| Compound | Symmetry | System | experiment | Functional | Result |
|---|---|---|---|---|---|
| orthorhombic Na2CaHgSb2 | Pmc2_1 | Sb-121 Moessbauer spectrometry | - | r2SCAN+rVV10 | average isomer shift relative to InSb 0.71 mm/s |
| rhombohedral Mg2Ni3In2 | R-3m | - | - | r2SCAN meta-GGA | absorption cross section per unit volume of a small sphere in water from 400 to 700 nm 20 μm²/μm³; absorption cross section per unit volume of a small sphere in water from 700 to 1350 nm 5.5 μm²/μm³ |
| stibiocolumbite (NbSbO4) | - | - | band gap 3.1 eV (powder), band gap 3.1 eV (powder, diffuse reflectance) | GW (G0W0@r2SCAN) | theoretical minimum direct band gap 4.30 eV; quasiparticle weight at the valence band maximum 0.77; quasiparticle weight at the conduction band minimum 0.78; bandgap calculated with spin–orbit coupling (SOC) 4.12 eV; theoretical direct gap E_g,dir with spin-orbit coupling included 4.29 eV |
| TmAu4 | I4/m | - | - | r2SCAN meta-GGA | absorption cross section per unit volume of a small sphere in water from 400 to 700 nm 17 μm²/μm³; absorption cross section per unit volume of a small sphere in water from 700 to 1350 nm 4.3 μm²/μm³ |
| hexagonal LiErSn | P6_3mc | - | - | r2SCAN meta-GGA | absorptive part of the interband relative permittivity at 3 eV 10; absorptive part of the interband relative permittivity at 5 eV 9.2 |
| triclinic Tl2Te3O7 | P-1 | - | - | r2SCAN shifted to the HSE06 gap | direct-transition absorption onset at α = 1 × 10⁴ cm⁻¹ 3.81 eV; theoretical absorption onset relative to the band gap 0.15 eV; direct-transition absorption onset at α = 10 × 10⁴ cm⁻¹ 4.13 eV; α_dir(589 nm) 0.00 per μm; ideal solar conversion efficiency of a 0.5 micron thick PV cell without phonon-assisted absorption 0.3 % |
| tetragonal Sr2MgPt3Ge4 | P-4m2 | - | - | r2SCAN meta-GGA | real part of the dielectric function at 633 nm -7.2; imaginary permittivity ε″ at 633 nm 12 |
| orthorhombic Ca3Ag | Pnma | - | - | r2SCAN meta-GGA | formation enthalpy -0.18 eV atom⁻¹ |
| orthorhombic Na2AuSb | Cmcm | - | - | r2SCAN+rVV10 | theoretical volume deformation potential of the minimum direct band gap 0.15 eV; bulk modulus 29.8 GPa |
| SrIn2O4 | Pnma | - | - | r2SCAN shifted to the HSE06 gap | n(0) 1.98; high-frequency dielectric constant 3.90; 589 nm refractive index 2.02; long-wavelength Δn 0.033; birefringence at 589 nm 0.032; reciprocal dispersive power 29 |
| In2Se | P-3m1 | - | - | r2SCAN+rVV10 | density of states at the Fermi energy 0.29 per eV per atom |
| ReBrCl3 | C2/m | - | - | HSE06 hybrid DFT | theoretical band-gap energy 2.25 eV |
| cubic BiCu3Ni4O12 | Im-3 | - | - | r2SCAN+U | DOS(E_F) (with SOC) 0.18 per eV per atom |
| orthorhombic Zr2Rh5Ga | Pbam | - | - | r2SCAN meta-GGA | mean Bader effective charge Q_B of Zr 1.74 e; mean Bader effective charge Q_B of Rh -0.76 e; mean Bader effective charge Q_B of Ga 0.33 e |
| Cu7Al3 | C2/m | - | - | r2SCAN meta-GGA | elastic stiffness C11 261 GPa; elastic stiffness C12 114 GPa; elastic stiffness C13 70.8 GPa; elastic stiffness C22 197 GPa; elastic stiffness C23 134 GPa; elastic stiffness C33 240 GPa |
| rhombohedral Sc3Ni8Al | R3m | - | - | r2SCAN meta-GGA | ρλ along the worst axis 17.3 ×10⁻¹⁶ Ω m² |